Simulation summary

- Zn₃Hg₂S₂Se₃ (R3m, #160): optB86b-vdW calculated bandgap 0.0 eV
- GaAl3AsBi3 (P3m1): HISS+SOC (remark: doubtful) calculated bandgap 0.4 eV
- PbSi₄C₅ (I4̄m2, #119): HSE06 calculated bandgap 1.7 eV
- YLu2F3Br6 (C2/m), -0.5% uniaxial strain along [001]: r²SCAN+D3(BJ) calculated bandgap 4.1 eV
- Ca4SSe3 (P4/mmm): PBEsol calculated bandgap 1.9 eV
- CaSr₂O₃ (P3̄m1, #164), biaxially strained by +0.5% in the (0001) plane: GW (G0W0 from HSE06) calculated bandgap 5.7 eV
- HfLu₂MgO₆ (R3̄, #148): WC calculated bandgap 4.2 eV
- Ru₂ZnB₂ (P4/mbm, #127): HSE06 calculated bandgap 0.0 eV
- TaTl₃S₄ (I4̄3m, #217): r2SCAN calculated bandgap 2.9 eV; vs measured: band gap 2.7 eV (optical absorption edge)
- Zn₂Ge₂P₃Sb (C2, #5), at the lattice parameters of Zn₂Ge₂P₃As: PBEsol calculated bandgap 0.7 eV
- InPS₄ (I4̄, #82): PBEsol calculated bandgap 2.2 eV; vs measured: band gap 3.44 eV
- AcMgGeBr (R3̄m, #166): r²SCAN+D3(BJ) calculated bandgap 1.2 eV
- LaZnInGa2 (Imm2): r²SCAN+SOC calculated bandgap 0.0 eV
- LiV₃ (Cmmm, #65): HSE06 calculated bandgap 0.0 eV
- MgBeSe₂ (I4̄2d, #122): HSE06 calculated bandgap 3.7 eV
- diantimony tritelluride (Sb₂Te₃) (C2/m, #12): HSE06+D3(BJ) calculated bandgap 0.5 eV; vs measured: Sb2Te3 (tetradymite, R-3m): band gap 0.3 eV (298 K)
- ZnKSb (P6₃/mmc, #194): HSE06 calculated bandgap 1.4 eV
- La₃KCs₂TeSe₅ (Cm, #8): HSE06 calculated bandgap 2.8 eV
- IrCoLuGe₂ (I4̄m2, #119), biaxially strained by -1.5% in the (001) plane: PBEsol calculated bandgap 0.0 eV
- Al₃PdZr₂ (R3̄m, #166): HSE12s calculated bandgap 0.0 eV
- SnRhZrLi (F4̄3m, #216), biaxially strained by -0.75% in the (001) plane: evGW@r²SCAN calculated bandgap 1.7 eV
- NbAl3 (Pm-3m): r2SCAN calculated bandgap 0.0 eV; vs measured: NbAl3 (tI8 (Al3Ti type), I4/mmm): band gap 0 eV (a metal, no gap)
- Al₇InN₅P₃ (Pm, #6): LDA calculated bandgap 0.2 eV
- scheelite-type lanthanum orthoarsenate: HSE06 calculated bandgap 6.3 eV